Simulation summary

| Crystal | Symmetry | System | Theory | Computed band gap [eV] | experiment |
|---|---|---|---|---|---|
| KO6ScTi2 | Fm-3m, no. 225 | - | B3LYP | 2.84 | - |
| BiSbTe3 | Pmc2_1, no. 26 | - | DFT-PBE | 0.40 | - |
| PbSnO3 | Amm2 | - | WC | 0.85 | PbSnO3 (Fd-3m): band gap = 2.8 eV (powder, UV-vis diffuse reflectance) |
| CuSiO3 | Pmn21 | - | optB88-vdW | 0.00 | CuSiO3 (dehydrated dioptase, R-3): band gap = 3.52 eV (powder, 300 K, UV-VIS reflectance) |
| Sb2AsPO8 | C2 | - | DFT-PBEsol | 3.24 | - |
| GeHfO4 | P6_3mc, no. 186 | - | HSEsol | 6.28 | - |
| BN | P6_3/mmc, no. 194 | +1% biaxial strain in the (0001) plane | DFT (LDA) | 3.37 | unstrained BN (h-BN, P63/mmc): band gap = 5.9 eV (approximate) |
| InGa3P3Sb | Pmm2 | +2.4% uniaxial strain along [100] | DFT-PBE | 0.00 | - |